1T-MnLi₂O₂ | SevenNet-l3i5 (machine-learned potential) | volume: 9.6 Å^3/atom [lab value: volume = 9.38 Å³/atom (diffraction)]
AlGaO3 (R32) | MACE-MPA-0 (machine-learned potential) | volume: 9.3 Å^3/atom
CrTi₂N₃ (No. 71) | SevenNet-l3i5 (machine-learned potential) | volume: 9.3 Å^3/atom
SnTiBa₂O₆ (No. 25) | DFT-PBEsol | volume: 13.4 Å^3/atom
WTaS₂Se₂ (No. 156) | DFT (LDA) | volume: 18.7 Å^3/atom
ordered W₀.₅Mo₀.₅ (No. 40), +2.4% uniaxial strain along [010] | EAM (force field) | volume: 16.7 Å^3/atom
SnPbSc₂O₆ (No. 148) | rSCAN | volume: 14.1 Å^3/atom
VTi₂ZrSi₄ (No. 47), at 10 GPa | DFT-PBEsol | volume: 13.8 Å^3/atom